Simulation summary

Formula	Space group	Case	lab value	Method	Result
Be1 P2	P4₁2₁2	-	-	DFT-HSE06	calculated band gap 2.1 eV
Ag2 Al2 S1 Se3	C2	-	-	DFT-r2SCAN	density 4.72 g/cm³; energy above competing phases 3 meV/atom; cohesive energy 3.71 eV/atom
Cs2 Si1 Sn1 Te4	P2₁/c	-	-	r2SCAN+rVV10	volume 40 Å³ per atom
B2 Ba1 Ir1 Os1	I4̄m2	-	-	DFT-r2SCAN	bulk modulus 101 GPa
Ba5 O15 Sn6	P3̄m1	-	-	r2SCAN+rVV10 with independent particles and HSE06's gap	spread of the onset of absorption between polarisations 0.34 eV; electronic permittivity by independent particles 4.25; limiting solar efficiency of a film 500 nm thick 9.1 %; absorption coefficient at 589 nm 0.00 per μm
Pb1 Pd1 Ti1	Fmm2	temperature: 300	-	DFT-r2SCAN	lattice thermal conductivity along c at 300 K by the Boltzmann equation in r2SCAN 1.77 W/(m K)
Cs2 Pd3 Pt1 Se6	R3̄m	-	-	r2SCAN+rVV10, without spin-orbit coupling, at 300 K	density-of-states mass of the electrons 1.96 mₑ; density-of-states mass of the holes 11.65 mₑ
HgTe	F-43m	-	volume = 34.01 Å³/atom (diffraction)	r2SCAN+rVV10	volume 35 Å³ per atom
O4 Se1 Si1	C2/m	-	-	r2SCAN+rVV10	volume 15 Å³ per atom
Ge4 Hf3 Ni2 Pd2 Ti1	Cmm2	-	-	DFT-r2SCAN	calculated band gap 0.3 eV
Ba1 O7 Pb1 V2	P2₁/c	-	-	r2SCAN+rVV10	change of the mean refractive index with pressure 21.74 10⁻³ per GPa; largest stress-optic coefficient 13.44 per TPa; largest acousto-optic figure of merit for longitudinal sound 24.82 10⁻¹⁵ s³/kg; largest Brillouin figure n⁷p²/ρv 488 10⁻⁹ m² s/kg
stannite Cu₂ZnGeS₄	I4̄2m	-	-	DFT-HSE06	volume 19 Å³ per atom
C4 Mo1 Ti3	R3̄m	spin-orbit: if heavy	-	DFT-r2SCAN	resistivity at 300 K of a square wire 8 nm wide in r2SCAN, with any correction for spin-orbit coupling 67.7 μΩ cm
O3 Ti1 Y1	P1	-	-	r2SCAN+U	energy of formation -3.5 eV per atom
C2 Ga5 Ge1 Ta10	P1	-	-	DFT-r2SCAN	volume 15 Å³ per atom
As1 Hg1 P1	I2₁2₁2₁	-	-	r2SCAN+rVV10	energy of formation 0.1 eV per atom
tetragonal CsAuCl3 perovskite	I4/mmm	-	-	r2SCAN+rVV10	density 4.98 g/cm³; energy above competing phases -29 meV/atom; cohesive energy 3.03 eV/atom
CaAl2CO2	P-3m1	-	-	DFT-r2SCAN	density 3.11 g/cm³; energy above competing phases 87 meV/atom; cohesive energy 5.77 eV/atom
Nb3 W1	Pmma	-	-	DFT-r2SCAN	bulk modulus 205 GPa
In1 S1	Immm	-	In1 S1 (Pnnm): volume = 23.29 Å³/atom (diffraction)	DFT-r2SCAN	volume 27 Å³ per atom
Tl2AgGa3Al4S12	P21	temperature: 300	-	Boltzmann equation in PET-MAD, on a structure that the potential relaxed and DFT didn't	share of the lattice thermal conductivity that is tunnelling between modes at 300 K by the Boltzmann equation in a learned potential 49.43 %; share of the heat-carrying phonons' scattering that is by four-phonon collisions at 300 K by the Boltzmann equation in a learned potential 10.6 %; free path beyond which half of the heat is carried at 300 K by the Boltzmann equation in a learned potential 1.7 nm; lattice thermal conductivity along a at 300 K by the Boltzmann equation in a learned potential 0.35 W/(m K); lattice thermal conductivity along b at 300 K by the Boltzmann equation in a learned potential 0.51 W/(m K); lattice thermal conductivity along c at 300 K by the Boltzmann equation in a learned potential 0.40 W/(m K)
Li2HfAs2	P-3m1	-	-	r2SCAN+rVV10	energy of formation -1.0 eV per atom
α-Al2O3	R-3c	-	linear thermal expansion coefficient = 8 10⁻⁶/K (hexagonal)	DFT-r2SCAN	mean linear thermal expansion at 300 K in the full quasi-harmonic approximation by r2SCAN 5.7 10⁻⁶/K; share of the positive part of the expansion at 300 K that modes with a negative Grüneisen parameter cancel, by r2SCAN 0.00 %; ratio of the lattice thermal conductivity to the linear expansion at 300 K in r2SCAN 6.51 MW/m
Ga1 O2 Pd1	P6₃/mmc	-	-	DFT-r2SCAN	density 7.66 g/cm³; energy above competing phases 22 meV/atom; cohesive energy 4.58 eV/atom; states at Fermi level 0.11 per eV per atom
TiSn5O12	Pc	-	-	DFT-HSE06	net moment 0.0 μB per atom
Ru4 Sc3 Sn1(21̄1̄3) surface	R3	-	-	DFT-r2SCAN	surface energy 1.6 J/m²
Si3 Y4(111) surface	I4̄3d	-	-	DFT-r2SCAN	surface energy 1.4 J/m²
Mg2Pd	P6222	-	-	DFT-r2SCAN	volume 17 Å³ per atom
β-TeO₃	-	-	-	G0W0 from r2SCAN (with r2SCAN's spin-orbit coupling added)	calculated excess of the least direct gap over the band gap by G0W0 with spin-orbit coupling 0.02 eV
Cd5 S4 Se1	R3m	-	-	DFT-HSE06	complexity factor of the electrons in HSE06 0.9; electron mass in HSE06, in the lightest direction 0.17 mₑ; electron mass in HSE06, in the heaviest direction 0.17 mₑ; least vertical distance from the electrons' band to the next, near its edge, in HSE06 1.05 eV; assured complexity factor of the electrons in HSE06 0.9; assured density-of-states mass of the electrons in HSE06 0.16 mₑ
Cu3 Ta1 Te4	Pc	-	-	DFT-r2SCAN	volume 25 Å³ per atom
cubic perovskite BaSiO3	Pm-3m	-	-	DFT-r2SCAN	net moment 0.0 μB per atom